Computed values

| Crystal | Space group | experiment | Method | Result |
|---|---|---|---|---|
| Fe2Pd8Sb | C2/m | - | r2SCAN | elastic stiffness constant C$_{11}$ 243 GPa; elastic stiffness constant C$_{12}$ 143 GPa; elastic stiffness constant C$_{13}$ 117 GPa; elastic stiffness constant C$_{22}$ 208 GPa; elastic stiffness constant C$_{23}$ 141 GPa; elastic stiffness constant C$_{33}$ 241 GPa |
| BaYAgS$_3$ | Cmcm | - | r2SCAN | elastic stiffness constant C$_{11}$ 114 GPa; elastic stiffness constant C$_{12}$ 36.6 GPa; elastic stiffness constant C$_{13}$ 28.2 GPa; elastic stiffness constant C$_{22}$ 84.1 GPa; elastic stiffness constant C$_{23}$ 30.1 GPa; elastic stiffness constant C$_{33}$ 108 GPa |
| Gd$_2$Re$_3$B$_6$ | C2/c | - | r2SCAN | elastic stiffness constant C$_{44}$ 130 GPa; elastic stiffness constant C$_{55}$ 143 GPa; elastic stiffness constant C$_{66}$ 118 GPa; elastic stiffness constant C$_{15}$ 42.1 GPa; elastic stiffness constant C$_{25}$ -7.6 GPa; elastic stiffness constant C$_{35}$ -10.6 GPa |
| CaFeF$_5$ | P2$_1$/c | - | r2SCAN+U | elastic stiffness constant C$_{44}$ 35.9 GPa; elastic stiffness constant C$_{55}$ 24.3 GPa; elastic stiffness constant C$_{66}$ 63.3 GPa; elastic stiffness constant C$_{15}$ 4.3 GPa; elastic stiffness constant C$_{25}$ 8.7 GPa; elastic stiffness constant C$_{35}$ -17.5 GPa |
| CaB$_2$S$_4$ | Cc | - | r2SCAN | elastic stiffness constant C$_{46}$ 1.7 GPa |
| Sr$_3$Ni$_4$Al$_2$ | C2/m | - | r2SCAN | elastic stiffness constant C$_{46}$ 6.2 GPa |
| SnSbO$_4$ | Cmmm | - | r2SCAN | elastic stiffness constant C$_{11}$ 361 GPa; elastic stiffness constant C$_{12}$ 16.0 GPa; elastic stiffness constant C$_{13}$ 154 GPa; elastic stiffness constant C$_{22}$ 374 GPa; elastic stiffness constant C$_{23}$ 121 GPa; elastic stiffness constant C$_{33}$ 398 GPa |
| Sc$_4$C$_2$S | Cmcm | - | r2SCAN | elastic stiffness constant C$_{11}$ 271 GPa; elastic stiffness constant C$_{12}$ 61.6 GPa; elastic stiffness constant C$_{13}$ 54.9 GPa; elastic stiffness constant C$_{22}$ 213 GPa; elastic stiffness constant C$_{23}$ 78.9 GPa; elastic stiffness constant C$_{33}$ 207 GPa |
| C$_{16}$H$_{28}$N$_6$O$_{18}$P$_4$Zn$_2$ | P$\bar{1}$ | - | r2SCAN+rVV10 | elastic stiffness constant C$_{24}$ 12.1 GPa; elastic stiffness constant C$_{25}$ -0.1 GPa; elastic stiffness constant C$_{26}$ -5.6 GPa; elastic stiffness constant C$_{34}$ 16.2 GPa; elastic stiffness constant C$_{35}$ -3.1 GPa; elastic stiffness constant C$_{36}$ -2.1 GPa |
| Na2Ca3Cl8 | C2/m | - | r2SCAN+rVV10 | elastic stiffness constant C$_{11}$ 24.4 GPa; elastic stiffness constant C$_{12}$ 12.2 GPa; elastic stiffness constant C$_{13}$ 16.9 GPa; elastic stiffness constant C$_{22}$ 41.3 GPa; elastic stiffness constant C$_{23}$ 18.2 GPa; elastic stiffness constant C$_{33}$ 40.5 GPa |
| La$_2$CoCuGe$_4$ | Amm2 | - | r2SCAN | elastic stiffness constant C$_{44}$ 61.3 GPa; elastic stiffness constant C$_{55}$ 64.0 GPa; elastic stiffness constant C$_{66}$ 52.0 GPa |
| lithium yttrium polyphosphate (LiYP$_4$O$_{12}$) | C2/c | - | r2SCAN | elastic stiffness constant C$_{44}$ 23.1 GPa; elastic stiffness constant C$_{55}$ 38.4 GPa; elastic stiffness constant C$_{66}$ 37.0 GPa; elastic stiffness constant C$_{15}$ 12.8 GPa; elastic stiffness constant C$_{25}$ -1.8 GPa; elastic stiffness constant C$_{35}$ 14.0 GPa |
| La$_2$RuPd$_3$Ge$_4$ | P$\bar{4}$m2 | - | r2SCAN | elastic stiffness constant C$_{11}$ 192 GPa; elastic stiffness constant C$_{12}$ 82.3 GPa; elastic stiffness constant C$_{13}$ 103 GPa; elastic stiffness constant C$_{33}$ 170 GPa; elastic stiffness constant C$_{44}$ 60.3 GPa; elastic stiffness constant C$_{66}$ 54.4 GPa |
| BaRh(PO4)2 | C2/m | - | r2SCAN | elastic stiffness constant C$_{44}$ 43.3 GPa; elastic stiffness constant C$_{55}$ 36.0 GPa; elastic stiffness constant C$_{66}$ 42.0 GPa; elastic stiffness constant C$_{15}$ -18.6 GPa; elastic stiffness constant C$_{25}$ -13.1 GPa; elastic stiffness constant C$_{35}$ -13.4 GPa |
| Sn$_2$ClF$_3$ | P2$_1$3 | - | r2SCAN | elastic stiffness constant C$_{11}$ 30.6 GPa; elastic stiffness constant C$_{12}$ 16.3 GPa; elastic stiffness constant C$_{44}$ 10.3 GPa |
| LiPtAl$_2$ | Fm$\bar{3}$m | - | r2SCAN | elastic stiffness constant C$_{11}$ 180 GPa; elastic stiffness constant C$_{12}$ 115 GPa; elastic stiffness constant C$_{44}$ 114 GPa |
| Lu$_2$CI$_2$ | P$\bar{3}$m1 | - | r2SCAN+rVV10 | elastic stiffness constant C$_{11}$ 139 GPa; elastic stiffness constant C$_{12}$ 35.5 GPa; elastic stiffness constant C$_{13}$ 8.9 GPa; elastic stiffness constant C$_{33}$ 49.0 GPa; elastic stiffness constant C$_{44}$ 10.6 GPa; elastic stiffness constant C$_{14}$ 1.1 GPa |
| Sc$_5$Ir$_4$Zn | P4/mmm | - | r2SCAN | elastic stiffness constant C$_{11}$ 254 GPa; elastic stiffness constant C$_{12}$ 104 GPa; elastic stiffness constant C$_{13}$ 102 GPa; elastic stiffness constant C$_{33}$ 216 GPa; elastic stiffness constant C$_{44}$ 87.4 GPa; elastic stiffness constant C$_{66}$ 82.6 GPa |
| Mg$_2$Au$_2$Ga$_3$ | C2/m | - | r2SCAN | elastic stiffness constant C$_{11}$ 131 GPa; elastic stiffness constant C$_{12}$ 56.0 GPa; elastic stiffness constant C$_{13}$ 64.1 GPa; elastic stiffness constant C$_{22}$ 144 GPa; elastic stiffness constant C$_{23}$ 74.0 GPa; elastic stiffness constant C$_{33}$ 94.8 GPa |
| LiSnF5 | C2/c | - | r2SCAN | elastic stiffness constant C$_{11}$ 50.4 GPa; elastic stiffness constant C$_{12}$ 14.5 GPa; elastic stiffness constant C$_{13}$ 28.7 GPa; elastic stiffness constant C$_{22}$ 12.9 GPa; elastic stiffness constant C$_{23}$ 9.7 GPa; elastic stiffness constant C$_{33}$ 83.5 GPa |
| manganese(III) carbonate (Mn$_2$(CO$_3$)$_3$) | P$\bar{1}$ | - | r2SCAN+U | elastic stiffness constant C$_{44}$ 5.4 GPa; elastic stiffness constant C$_{55}$ 37.0 GPa; elastic stiffness constant C$_{66}$ 12.0 GPa; elastic stiffness constant C$_{14}$ -1.3 GPa; elastic stiffness constant C$_{15}$ -17.2 GPa; elastic stiffness constant C$_{16}$ -1.6 GPa |
| L12 ytterbium trialuminide | - | C11 166 GPa (cubic AuCu3-type, single crystal, 300 K, inelastic x-ray scattering), C12 18 GPa (cubic AuCu3-type, single crystal, 300 K, inelastic x-ray scattering), C44 81 GPa (cubic AuCu3-type, single crystal, 300 K, inelastic x-ray scattering) | r2SCAN | elastic stiffness constant C$_{11}$ 160 GPa; elastic stiffness constant C$_{12}$ 34.3 GPa; elastic stiffness constant C$_{44}$ 78.1 GPa |
| C$_6$H$_6$Li$_2$O$_6$ | C2/m | - | r2SCAN+rVV10 | elastic stiffness constant C$_{44}$ 7.4 GPa; elastic stiffness constant C$_{55}$ 31.2 GPa; elastic stiffness constant C$_{66}$ 9.6 GPa; elastic stiffness constant C$_{15}$ 1.9 GPa; elastic stiffness constant C$_{25}$ -1.4 GPa; elastic stiffness constant C$_{35}$ -8.4 GPa |
| Sr$_2$In$_2$Ge$_3$ | C2/m | - | r2SCAN | elastic stiffness constant C$_{11}$ 80.0 GPa; elastic stiffness constant C$_{12}$ 21.8 GPa; elastic stiffness constant C$_{13}$ 23.6 GPa; elastic stiffness constant C$_{22}$ 83.1 GPa; elastic stiffness constant C$_{23}$ 34.0 GPa; elastic stiffness constant C$_{33}$ 81.4 GPa |